We ran HSE06 on KCl2 (C2/m) and found that its volume is 33.7 Å^3/atom.
When CoPtAl2 (P4/mmm) is calculated with LDA, the volume is 12.6 Å^3/atom.
We ran MACE-MPA-0 (machine-learned potential) on orthorhombic dicobalt silicide and found that its volume is 10.6 Å^3/atom. In experiments on it, the volume is 10.89 Å³/atom (diffraction).
When Nb2WMo8 (C2/m) is calculated with r2SCAN, the volume is 16.0 Å^3/atom.
We ran PET-OMat-S (machine-learned potential) on InAl2Ga3PAs5 (Cm) and found that its volume is 24.1 Å^3/atom.
We ran PET-MAD-S 1.6 (machine-learned potential) on Sn4Hg2Se2STe3 (Pm) and found that its volume is 31.0 Å^3/atom.
We ran PBEsol on Hf2TaMoSi2 (Pmc21) and found that its volume is 16.7 Å^3/atom.
We ran optB88-vdW on Ba6Au3SbAs2 (Immm) and found that its volume is 33.8 Å^3/atom.